{"formula": "rhombohedral vanadium disulfide", "sg": "No. 166", "case": "nanosheet, 1L", "xc": "DFT-LDA", "density of states within about 0.2 eV of the Fermi level [states/eV per atom]": 0.792}
{"formula": "monoclinic BeS₂Sn", "sg": "No. 8", "case": "nanosheet, 1L", "xc": "PBE+D3", "remark": "doubtful", "electron affinity [eV]": 4.12}
{"formula": "monoclinic ordered Ge₀.₇Si₀.₃", "sg": "No. 8", "case": "neutral V(Ge) defect (site 6 of 7), periodic cell with 30 atoms", "xc": "DFT (PBEsol)", "mean outward shift of the defect site's first shell of neighbours [Å]": -0.439, "largest shift of a host atom [Å]": 0.493}
{"formula": "rhombohedral C₂MoTi", "sg": "No. 166", "case": "B(C) defect, substitution level 1/14", "xc": "r2SCAN meta-GGA", "substitution energy [eV]": 0.21}
{"formula": "rock-salt niobium monocarbide(001) surface", "sg": "No. 225", "case": "t_film = 17.9 Å", "xc": "r2SCAN meta-GGA", "density of states within about 0.2 eV of the Fermi level [states/eV per atom]": 0.371}
{"formula": "monoclinic O₁₀Ta₃V", "sg": "No. 6", "xc": "DFT (PBEsol)", "remark": "doubtful: it includes the strain energy of another functional's geometry", "formation energy [eV per atom]": -2.68}
{"formula": "monoclinic Ag₃CsS₂(100) surface", "sg": "No. 12", "case": "t_film = 7.3 Å", "xc": "DFT-LDA", "electron affinity [eV]": 3.33}
{"formula": "Al3As2Sb", "sg": "P3m1", "case": "(11-20) surface, 6.2 Å film", "xc": "DFT (PBE)", "remark": "doubtful: it includes the strain energy of another functional's geometry", "surface energy [J/m²]": 0.63}
{"formula": "monoclinic C₃Ge₂Si", "sg": "No. 8", "xc": "SCAN", "calculated band gap [eV]": 0.27}
{"formula": "InGaO3", "sg": "R-3", "xc": "DFT (PBE)", "volume [Å³ per atom]": 11.6, "measured": "InGaO3 (P63/mmc): volume = 11.42 Å³/atom (diffraction)"}
{"formula": "W2Mo2S5Se3", "sg": "Cm", "case": "sheet, 2 layers", "xc": "r2SCAN+rVV10", "remark": "doubtful", "electron affinity [eV]": 3.79}
{"formula": "triclinic CGe₆Si₇", "sg": "No. 1", "case": "neutral V(Si) defect (site 5 of 7), periodic cell with 28 atoms", "xc": "GFN1-xTB (tight binding)", "density of states within about 0.4 eV of the Fermi level [states/eV per atom]": 0.307}